Simulation summary

* VWSi4 [Cmmm]: PET-OMAD-S (machine-learned potential) GH 151.9 GPa, modulus of elasticity (Hill average) 362.2 GPa, Poisson's ratio from the Hill-averaged bulk and shear moduli 0.192, polycrystalline longitudinal sound velocity 7.339 km s⁻¹, aggregate shear-wave velocity VS 4.532 km s⁻¹, θD^el 633.2 K
* GaAl3P3As [Cm], Si substitutional on Ga (SiGa), under -1% of biaxial strain in the (001) plane (on the ordered crystal's own axes), 1 in 4: PBEsol a 12.80 Å, lattice parameter b 3.861 Å, lattice constant c 6.771 Å, mean dopant-site bond length (CN = 4) 2.300 Å, relative change in volume per atom -0.482 %
* Heusler Co2FeSi(110) surface, 7.9 Å film: PBE workfunction 4.82 eV
* HfZrSSe2Te, isolated sheet: r²SCAN+rVV10 (remark: doubtful: it includes the strain energy of another functional's geometry) alloy formation energy referenced to the corresponding Hf2SSe2Te and Zr2SSe2Te sheets -0.400 meV per atom
* LuReNiAl(110) surface [F-43m], 4.4 Å film: vdW-DF workfunction 2.71 eV
* RbKBa5Sr [Amm2]: PBEsol E_f 0.12 eV per atom
* MgZn3O4 [Pm-3m]: HSE06@PBE calculated widest band gap in the vicinity of the Fermi level 2.813 eV, calculated energy of the lowest unoccupied state relative to the highest occupied state 2.813 eV [measured: Mg0.25Zn0.75O (alloy, wurtzite, P63mc): band gap = 3.8 eV (film, 300 K, optical absorption)]
* SrLi4CTe(11-20) surface [R3m], 6.4 Å film: PBE (remark: doubtful: the cells may differ in a second way, such as a distortion that only some of them made, so their differences needn't come from the stated change) EA 2.76 eV
* Cd3SSeTe(11-20) surface [P3m1], 8.7 Å film: PBE VBM depth below vacuum 5.54 eV
* Na2NBr [P-6m2], neutral He interstitial, 32-atom cell: r2SCAN D(E) averaged from about 0.4 eV below to about 0.4 eV above EF 0.318 states/eV per atom
* Ga3AsSb2(100) surface [Imm2], 6.4 Å film: LDA surface formation energy 0.70 J/m^2
* SnSiO4(100) surface [P-421m], 6.8 Å film: PBEsol VBM depth below vacuum 7.43 eV
* Ru2GeSi(110) surface [P4/mmm], 6.3 Å film: r2SCAN D(E) averaged from about 0.2 eV below to about 0.2 eV above EF 0.501 states/eV per atom
* TaSiC2 [P63mc], Sb substitutional on Ta (SbTa), 12.5% Sb: PBE D(E) averaged from about 0.4 eV below to about 0.4 eV above EF 0.359 states/eV per atom
* YCu [Pm-3m], neutral Cu monovacancy (VCu), 32-atom cell, Y-rich: r2SCAN E_f 0.55 eV
* Ba2H3NO6 [P-62m], La substituting for Ba, 1 in 4: r2SCAN total spin magnetic moment of the cell 1 Bohr magnetons, maximum local spin moment 0.255 Bohr magnetons